DFT results

1. Ge5Si7 (space group No. 146), neutral vacancy on the silicon sublattice (VSi) (next to 1 Ge and 3 Si), 24-site supercell: DFT-LDA (remark: doubtful: the moment doesn't fit the electron count, so bands are partly filled on this k-mesh) total spin magnetic moment of the cell 0.584 μ_B, largest atomic spin magnetic moment 0.061 μ_B
2. Ga2AlN3 (space group No. 146), cadmium incorporated on the aluminum sublattice (CdAl) (site 1 of 2), 1 of 4 replaced: DFT (PBE) lattice constant a 5.588 Å, lattice parameter c 15.74 Å, average bond length at the dopant site (4 nearest neighbors) 2.213 Å, change in average atomic volume 3.896 %
3. VPtNi (space group No. 44), (010) surface plane, 9.1 Å thick layer: DFT (PBEsol) vacuum work function 4.66 eV
4. La2Ru6SiGe3 (space group No. 187): PET-OMAD-S (machine-learned potential) highest zone-center phonon frequency of the computed cell 403.4 cm^-1, enthalpy of mixing ΔH_mix from the P6/mmm end members LaRu3Ge2 and LaRu3Si2 1.921 meV/atom
5. rock-salt CrN: WC (remark: not the ground state; doubtful: it includes the strain energy of another functional's geometry) ΔE_f -0.71 eV atom⁻¹; vs experimental value: formation enthalpy -29.8 kcal/mol (298 K)
6. Sr, (10-10) film, about 11 Å thick, with Pb for the outermost Sr: r2SCAN meta-GGA vacuum work function 3.12 eV
7. monoclinic ZrO2 (space group P21/c), (001) surface, 10.6 Å film: MACE-MPA-0 (machine-learned potential) surface energy σ 1.10 J/m²; vs experimental value: ZrO2 (monoclinic, P21/c): mean surface energy 1.9 J/m² (surface enthalpy, derived from calorimetric data)
8. Bi3SbSe3Te3, iodine incorporated on the selenium sublattice (ISe) (next to 3 Bi) in a sheet, 1 of 6 replaced: r2SCAN meta-GGA vacuum work function 4.36 eV
9. zinc-blende GaP (space group F-43m), (110) surface, 3.9 Å film: PET-OMAD-S+D3(BJ) (machine-learned potential) surface energy σ 1.00 J/m²; vs experimental value: surface energy 1.5 J/m² (single crystal, (110) face, indentation bend fracture)
10. reidite (ZrSiO4) (space group I41/a): DFT-LDA (remark: doubtful: it includes the strain energy of another functional's geometry) ΔE_f -3.54 eV atom⁻¹; vs experimental value: ZrSiO4 (zircon, I41/amd): formation enthalpy -2033.4 kJ/mol (298 K)
11. NbSi3C4 (space group No. 156), neutral vacancy on the carbon sublattice (VC) (site 1 of 4), 32-site supercell: DFT (PBE) DOS near E_F (about ±0.4 eV) 0.306 states/eV per atom
12. alpha-GeSe (space group No. 62), free-standing 2D crystal, 1 ML: HSE06@PBE electron affinity χ 3.14 eV; vs experimental value: GeSe (Pnma): electron affinity 4.27 eV (ionisation energy less the band gap)